First-principles data

formula	space group	case	method	result	experimental value
MnGeS₂	#12	-1.5% (001) biaxial strain, out-of-plane dimension fixed	r2SCAN	maximum site-projected spin moment 4.332 μB	-
barium manganese fluoride	#36	-	PBE+U	maximum site-projected spin moment 4.660 μB	ordered moment 4.8 μB (for Mn, neutron diffraction)
MnCrSb₂O₆	#146	-	PBE+U	maximum site-projected spin moment 4.120 μB	-
rutile cobalt difluoride	-	-3.6% (001) biaxial strain, out-of-plane dimension fixed	PBE	maximum site-projected spin moment 2.574 μB; strain energy per atom 25.45 meV per atom; mean in-plane normal stress in the tension-positive convention -9.316 GPa	unstrained CoF2 (P42/mnm): ordered moment 2.57 μB (for Co, at a low temperature)